DFT-PBEsol run on LuGa2AlS6 [R3], under biaxial strain of +4.5% in the (0001) plane finished: lattice constant a = 6.538 Å, lattice constant c = 16.31 Å, density = 4.405 g/cm³, mean distance to the nearest neighbour = 2.440 Å, shortest distance from Lu to its first shell of neighbours = 2.671 Å, longest distance from Lu to its first shell of neighbours = 2.693 Å
DFT-r2SCAN run on Ba2LaNbO6 [C2/m] finished: lattice constant a = 10.53 Å, lattice constant b = 6.089 Å, lattice constant c = 6.168 Å, density = 6.191 g/cm³, mean distance to the nearest neighbour = 2.181 Å, β of the conventional cell = 125.1 °
DFT-PBE run on Y2NiSi3 [P6/mmm] finished: lattice constant a = 7.946 Å, lattice constant c = 4.054 Å
DFT-r2SCAN run on Zr2Ti2NbN5 [C2/m], under biaxial strain of -2% in the (001) plane finished: lattice constant a = 10.16 Å, lattice constant b = 3.066 Å, lattice constant c = 7.785 Å, density = 6.945 g/cm³, mean distance to the nearest neighbour = 2.145 Å, shortest distance from Ti to its first shell of neighbours = 2.089 Å
DFT-PBE run on Ga5AlN6 [R3], uniaxial strain ε = -1.6% along [0001] finished: lattice constant a = 5.564 Å, lattice constant c = 15.38 Å, density = 5.552 g/cm³, mean distance to the nearest neighbour = 1.934 Å, shortest distance from Al to its first shell of neighbours = 1.903 Å, longest distance from Al to its first shell of neighbours = 1.904 Å
DFT-r2SCAN run on RuCoNi [C2/m], -1.5% uniaxial strain along [010] finished: lattice constant a = 9.349 Å, lattice constant b = 2.591 Å, lattice constant c = 6.038 Å, density = 10.30 g/cm³, mean distance to the nearest neighbour = 2.478 Å, shortest distance from Ru to its first shell of neighbours = 2.556 Å
DFT-PBE run on HfN [P63/mmc], +1.6% uniaxial strain along [0001] finished: lattice constant a = 3.141 Å, lattice constant c = 5.526 Å, density = 13.54 g/cm³, mean distance to the nearest neighbour = 2.280 Å, shortest distance from Hf to its first shell of neighbours = 2.280 Å, longest distance from Hf to its first shell of neighbours = 2.280 Å; vs experiment: unstrained HfN (Fm-3m): density = 13840 kg/m³
DFT-PBE run on α-BiB3O6 [C2], under biaxial strain of +0.75% in the (100) plane finished: lattice constant a = 6.846 Å, lattice constant c = 6.747 Å, density = 4.466 g/cm³, mean distance to the nearest neighbour = 1.457 Å, shortest distance from B to its first shell of neighbours = 1.345 Å, longest distance from B to its first shell of neighbours = 1.507 Å; vs experiment: BiB3O6 (C2): a = 7.12, b = 4.995, c = 6.508 Å (four-circle X-ray diffraction, on the paper's own axes); unstrained BiB3O6 (C2): density = 4.9 g/cm³
rev-vdW-DF2 run on SnS [Imm2], +2.4% biaxial strain in the (010) plane finished: lattice constant a = 4.210 Å, lattice constant c = 4.218 Å, density = 4.770 g/cm³; vs experiment: unstrained SnS (orthorhombic, Pnma): density = 5.08 g/cm³
DFT-PBEsol run on Ti2W3Cu [C2], pressurized to 12 GPa finished: lattice constant a = 5.045 Å, lattice constant b = 7.928 Å, lattice constant c = 4.896 Å, density = 13.55 g/cm³, mean distance to the nearest neighbour = 2.588 Å, shortest distance from W to its first shell of neighbours = 2.579 Å
DFT-r2SCAN run on Ti3WIrCu5 [Amm2] finished: lattice constant a = 4.398 Å, lattice constant b = 4.383 Å, lattice constant c = 14.24 Å, density = 10.13 g/cm³, mean distance to the nearest neighbour = 2.576 Å, shortest distance from Cu to its first shell of neighbours = 2.505 Å
DFT-PBE run on CuO [P4_2/mmc], pressurized to 2 GPa finished: lattice constant a = 2.939 Å, lattice constant c = 5.173 Å, density = 5.912 g/cm³, mean distance to the nearest neighbour = 1.958 Å, shortest distance from O to its first shell of neighbours = 1.958 Å, longest distance from O to its first shell of neighbours = 1.958 Å; vs experiment: CuO (tenorite, C2/c) at ambient pressure: density = 6.51 g/cm³ (X-ray density)
DFT (LDA) run on SrHfMn2Ga10 [Pmmm], under biaxial strain of +2.4% in the (001) plane finished: lattice constant a = 4.235 Å, lattice constant b = 6.889 Å, lattice constant c = 8.175 Å, density = 7.473 g/cm³, mean distance to the nearest neighbour = 2.561 Å, shortest distance from Mn to its first shell of neighbours = 2.397 Å
DFT-r2SCAN run on Zr2TaNbN4 [Pmm2], under biaxial strain of +1% in the (001) plane finished: lattice constant a = 3.096 Å, lattice constant b = 5.588 Å, lattice constant c = 5.300 Å, density = 9.280 g/cm³, mean distance to the nearest neighbour = 2.233 Å, shortest distance from N to its first shell of neighbours = 2.204 Å
DFT-PBE run on Ba2HfTaO6 [P4/mmm] finished: lattice constant a = 4.169 Å, lattice constant c = 8.346 Å, density = 8.358 g/cm³, mean distance to the nearest neighbour = 2.243 Å, shortest distance from Ta to its first shell of neighbours = 2.043 Å, longest distance from Ta to its first shell of neighbours = 2.084 Å
PBE+D3(BJ) run on CdSnZn2O4 [Imm2], pressurized to 7.5 GPa finished: lattice constant a = 5.575 Å, lattice constant b = 5.589 Å, lattice constant c = 6.801 Å, density = 6.675 g/cm³, mean distance to the nearest neighbour = 2.067 Å, shortest distance from O to its first shell of neighbours = 2.017 Å
DFT-PBEsol run on Hf2ZrNbO8 [Pmm2] finished: lattice constant a = 3.562 Å, lattice constant b = 7.120 Å, lattice constant c = 5.102 Å, density = 8.587 g/cm³, mean distance to the nearest neighbour = 2.056 Å, shortest distance from Nb to its first shell of neighbours = 2.028 Å
DFT-PBEsol run on GeSi2P4 [P2_1/m], under biaxial strain of +1.2% in the (100) plane finished: lattice constant a = 9.575 Å, lattice constant b = 3.760 Å, lattice constant c = 9.944 Å, density = 2.705 g/cm³, mean distance to the nearest neighbour = 2.268 Å, shortest distance from P to its first shell of neighbours = 2.230 Å
DFT-r2SCAN run on TaNbC2 [P-6], under biaxial strain of +1.6% in the (0001) plane finished: lattice constant a = 5.391 Å, lattice constant c = 5.923 Å, density = 9.955 g/cm³, mean distance to the nearest neighbour = 2.177 Å, shortest distance from Ta to its first shell of neighbours = 2.200 Å, longest distance from Ta to its first shell of neighbours = 2.227 Å
DFT-PBEsol run on Cu2CdSnO4 [C2/m] finished: lattice constant a = 11.76 Å, lattice constant b = 3.258 Å, lattice constant c = 5.912 Å, density = 6.293 g/cm³, mean distance to the nearest neighbour = 1.912 Å, β of the conventional cell = 100.5 °
DFT-PBEsol run on In [Im-3m] finished: lattice constant a = 3.722 Å, density = 7.394 g/cm³, mean distance to the nearest neighbour = 3.224 Å; vs experiment: In (A6, I4/mmm): density = 7.31 g/cm³ (298 K)
PBE+U run on Sr4MnVO8 [Cmmm] finished: lattice constant a = 5.573 Å, lattice constant b = 12.47 Å, lattice constant c = 5.573 Å
DFT-PBE run on Cd2AsCl [R-3m] finished: lattice constant a = 4.143 Å, lattice constant c = 19.88 Å, density = 5.651 g/cm³, mean distance to the nearest neighbour = 2.842 Å, shortest distance from Cl to its first shell of neighbours = 3.071 Å, longest distance from Cl to its first shell of neighbours = 3.071 Å
DFT-PBE run on β-LiGaO2 finished: lattice constant a = 5.459 Å, lattice constant b = 6.429 Å, lattice constant c = 5.080 Å, density = 4.048 g/cm³, mean distance to the nearest neighbour = 1.899 Å; vs experiment: a = 5.406, c = 5.013 Å (on the paper's own axes), density = 4.19 g/cm³ (orthorhombic, class 2mm)
DFT-PBEsol run on 2H-CuGaO2 [P6_3/mmc] finished: lattice constant a = 2.971 Å, lattice constant c = 11.41 Å, density = 6.297 g/cm³, mean distance to the nearest neighbour = 1.878 Å, shortest distance from O to its first shell of neighbours = 1.840 Å, longest distance from O to its first shell of neighbours = 1.991 Å; vs experiment: CuGaO2 (R-3m): density = 6.034 g/cm³ (X-ray)
DFT-PBEsol run on Hf2Ta3C5 [R-3m], uniaxial strain ε = -0.5% along [1-100] finished: lattice constant a = 3.176 Å, lattice constant c = 39.12 Å, density = 13.95 g/cm³, mean distance to the nearest neighbour = 2.240 Å, shortest distance from C to its first shell of neighbours = 2.223 Å, longest distance from C to its first shell of neighbours = 2.298 Å
DFT-PBE run on Ge2HfSiN4O2 [P1], uniaxial strain ε = +1% along [010] finished: lattice constant a = 5.211 Å, lattice constant b = 5.769 Å, lattice constant c = 5.711 Å, density = 4.814 g/cm³, mean distance to the nearest neighbour = 1.770 Å, shortest distance from Ge to its first shell of neighbours = 1.789 Å
DFT-PBE run on Co20Zn3C6 [Fm-3m] finished: lattice constant a = 10.36 Å
DFT-PBE run on Cr2Mn3Fe [Amm2] finished: lattice constant a = 7.436 Å, lattice constant b = 4.584 Å, lattice constant c = 7.883 Å
DFT-PBEsol run on CoPd [P6_3/mmc] finished: lattice constant a = 2.647 Å, lattice constant c = 8.410 Å, density = 10.76 g/cm³, mean distance to the nearest neighbour = 2.599 Å
DFT-PBEsol run on AlGa3P4 [P-43m] finished: lattice constant a = 5.446 Å, density = 3.702 g/cm³, mean distance to the nearest neighbour = 2.358 Å, shortest distance from P to its first shell of neighbours = 2.357 Å, longest distance from P to its first shell of neighbours = 2.361 Å
rVV10 run on W3ReSe8 [P-6m2], at 1.5 GPa finished: lattice constant a = 3.340 Å, lattice constant c = 25.72 Å, density = 9.152 g/cm³, mean distance to the nearest neighbour = 2.564 Å, mean distance from the Se site to its 3 nearest neighbours = 2.564 Å